DFT results

With PBEsol, we obtain for tetragonal Ba$_2$VRuO$_6$ (P4/mmm) an average DOS within approximately ±0.2 eV of the Fermi level of 0.376 states/eV per atom and a maximum site-projected spin moment of 0.836 μ_B.

Calculations on monoclinic mercurous sulfate (P2/c) (biaxially strained by -3% in the (001) plane, cell otherwise fixed) with vdW-DF2 yield a direction-averaged hole mass m$_h$ (harmonic mean) of 0.460 m_0, a strain energy per atom of 11.43 meV atom⁻¹ and a direction-averaged in-plane stress σ$_{ip}$ (positive for tension) of -3.539 GPa.

Calculations on rhombohedral BaCdOS (R3m) with SevenNet-l3i5+D3(BJ) (machine-learned potential) yield a cell volume per atom of 21.3 Å³ per atom.

With PBE+D3(BJ), we obtain for trigonal In4TeSeS2 (P3m1) (+2% biaxial strain parallel to (0001)) a strain energy per atom of 4.914 meV atom⁻¹ and a direction-averaged in-plane stress σ$_{ip}$ (positive for tension) of 1.249 GPa.

Calculations on NaSbO3 (Pm-3m) with LDA (remark: without LO-TO splitting) yield a top zone-centre optical mode of 772 cm⁻¹.

With GLLB-SC, we obtain for hexagonal KSrCO$_3$F (P$\bar{6}$m2) (remark: doubtful) a direction-averaged hole mass m$_h$ (harmonic mean) of 2.348 m_0.

With PBEsol, we obtain for trigonal Si$_6$O (P$\bar{3}$1c) a ΔE$_f$ of 0.09 eV/atom.

With AM05, we obtain for tellurium-I (+1.6% [11$\bar{2}$0] uniaxial strain) (remark: doubtful: the gap is so narrow that the bands may be crossed or inverted) a calculated band gap of 0.09 eV. Experiment gives unstrained Te (P3121) a band gap of 0.33 eV (0 K).

With PBE, we obtain for rutile hafnium oxide ((001) in-plane biaxial strain of +3.6%) a lowest optical phonon frequency at Γ (imaginary shown as negative) of 93.76 cm⁻¹ and a mean high-frequency relative permittivity of 4.605. In the lab, unstrained HfO2 (phase not stated) shows an electronic permittivity of 4 (from refractive index squared).

With MACE-MPA-0 (machine-learned potential), we obtain for monoclinic InLiMoO$_4$ (Cm) a cell volume per atom of 19.6 Å³ per atom.

With PBEsol+U, we obtain for cubic neodymium monosulfide (Fm$\bar{3}$m) (-1.2% [001] uniaxial strain) (remark: doubtful: the cell isn't fully relaxed) a magnetic moment of 1.90 Bohr magnetons per atom.

Calculations on villiaumite (sodium fluoride) with PBE+D3(BJ) yield a Voigt–Reuss–Hill shear modulus of 31.11 GPa, a polycrystalline Young's modulus (Hill) of 77.72 GPa, an elastic constant C$_{11}$ of 113.3 GPa, an elastic constant C$_{12}$ of 20.77 GPa and an elastic constant C$_{44}$ of 23.74 GPa. Experimentally, it has a shear modulus of 31.4 GPa (298 K, ultrasonic pulse superposition), a Young's modulus of 77 GPa (cubic, 293 K, polycrystal average from single-crystal data), a C11 of 96 GPa (single crystal, 298 K, adiabatic), a C12 of 23.8 GPa and a C44 of 28.22 GPa.

Calculations on monoclinic In$_3$GaN$_4$ (Pm) ((001) in-plane biaxial strain of +0.75%) with LDA yield a cell volume per atom of 14.0 Å³ per atom.

With PBE, we obtain for monoclinic TiRe$_7$ (P2/m) a cell volume per atom of 15.1 Å³ per atom.

With PBE, we obtain for cubic Sr$_2$HfTiO$_6$ (Fm$\bar{3}$m) a unit-cell edge length a of 8.094 Å, a ρ$_{calc}$ of 6.232 g cm⁻³, an average nearest-neighbor distance of 2.160 Å, a distance from oxygen to the closest atom in its first coordination shell of 1.971 Å and a maximum first-shell bond length around oxygen of 2.076 Å.

With PBEsol, we obtain for monoclinic Ca2FeMoO6 (#14) (-3% biaxial strain parallel to (010)) (remark: doubtful) a maximum first-shell bond length around oxygen of 1.943 Å and a lattice strain Δd/d$_0$ of the (010) planes of 2.958 %.